Computed values

Task: estimate the TASK result for V$_{3}$Te$_{2}$Se$_{4}$ (Cm, #8) (+2% [010] uniaxial strain).
Answer: D(E) averaged from about 0.2 eV below to about 0.2 eV above E$_{F}$ 0.436 states/eV per atom

Task: estimate the AM05 result for chalcopyrite cadmium tin arsenide (I-42d, #122).
Answer: cell volume per atom 28.2 Å^3/atom

Task: estimate the HSE result for Sn3Zn2SeTe4 (R3m).
Answer: computed band gap 0.00 eV

Task: estimate the PBEsol+DMFT result for Mo$_{2}$GaC (P-6m2, #187) (applied [1-100]–[11-20] shear of +2.25%).
Answer: largest screened d-shell local moment in the paramagnetic phase 0.135 Bohr magnetons, maximum equal-time d-shell moment 1.753 Bohr magnetons and quasiparticle mass enhancement 1.136

Q: What does GGA-PBEsol give for La$_{4}$AgPdSn$_{8}$ (Cm, #8)?
A: The cell volume per atom is 26.6 Å^3/atom.

Task: estimate the HSEsol result for SnGeSi$_{6}$ (P1, #1) (remark: doubtful: it includes the strain energy of another functional's geometry).
Answer: ΔE vs. I-4 order -1.704 meV/atom

Q: What does HSE give for Y3Ir2AgIn3 (P-62m) (at 4 GPa)?
A: The D(E) averaged from about 0.2 eV below to about 0.2 eV above E$_{F}$ is 0.470 states/eV per atom.

Q: What does GGA-PBEsol give for Pt$_{2}$CuZn (Pmmm, #47)?
A: The longitudinal wave velocity of the polycrystalline aggregate is 4.404 km/s, the polycrystalline transverse sound velocity is 2.096 km/s and the Debye temperature Θ$_{D}$ from the average sound velocity is 294.0 K.

Task: estimate the PBEsol+DMFT result for CuZrF$_{6}$ (copper(II) hexafluorozirconate) (I4/m, #87).
Answer: largest screened d-shell local moment in the paramagnetic phase 0.966 Bohr magnetons and maximum equal-time d-shell moment 0.986 Bohr magnetons

Task: estimate the GGA-PBEsol result for B$_{6}$P$_{3}$NSb$_{2}$ (P3m1, #156).
Answer: D(E) averaged from about 0.4 eV below to about 0.4 eV above E$_{F}$ 0.131 states/eV per atom

Q: What does rVV10 give for C$_{4}$H$_{7}$BrClNS$_{2}$ (Cc, #9) (at 2 GPa)?
A: The cell volume per atom is 11.7 Å^3/atom.

Task: estimate the GGA-PBEsol result for CaAg$_{2}$GeS$_{4}$ (I-42m, #121) (-0.5% [001] uniaxial strain).
Answer: D(E) averaged from about 0.2 eV below to about 0.2 eV above E$_{F}$ 0.015 states/eV per atom, strain energy per atom 0.100 meV/atom and uniaxial stress σ (positive in tension) -0.244 GPa

Task: estimate the r²SCAN result for wurtzite InAs (P63mc) (-0.8% biaxial strain in the (10-10) plane).
Answer: cell volume per atom 28.2 Å^3/atom
Experiment gives unstrained InAs (F-43m) a volume of 27.79 Å³/atom (diffraction).

Q: What does SevenNet-l3i5 (machine-learned potential) give for UCr$_{4}$C$_{4}$ (I4/m, #87)?
A: The formation energy is -0.27 eV atom⁻¹.

Task: estimate the r²SCAN result for Ti5Ir3 (Im-3m).
Answer: isotropic Poisson ratio (VRH) 0.371, longitudinal wave velocity of the polycrystalline aggregate 5.057 km/s, polycrystalline transverse sound velocity 2.293 km/s and Debye temperature Θ$_{D}$ from the average sound velocity 312.2 K

Task: estimate the GGA-PBEsol result for TaHf7N4 (P3m1).
Answer: cell volume per atom 14.9 Å^3/atom